compound  space group  system  functional  result  experiment
FeSrO2  P4/mmm, no. 123  -  DFT (PBEsol)  lattice constant a 3.850 Å; lattice constant c 3.475 Å; density 5.656 g/cm³; mean distance to the nearest neighbour 2.092 Å  a = 3.991, c = 3.475 Å (diffraction)
ordered In0.5Ga0.5P0.5Sb0.5  Pmm2, no. 25  -2.4% equibiaxial strain in (100)  DFT (PBEsol)  energy relative to the unstrained cell 11.97 meV/atom; mean in-plane stress, positive in tension -2.918 GPa  -
Sn2Si4C5Ge  Cm, no. 8  -  DFT (PBEsol)  density of states within about 0.4 eV of the Fermi level 0.126 states/eV per atom; shear modulus (Hill average) 92.83 GPa; Young's modulus (Hill average) 231.7 GPa; Poisson's ratio (Hill average) 0.248; Vickers hardness (empirical estimate) 14.02 GPa; longitudinal speed of sound in a polycrystal 7.500 km/s  -
TaNb5As3P3  Cm  +3.6% shear strain between [010] and [001]  DFT (PBE)  calculated band gap 0.00 eV  -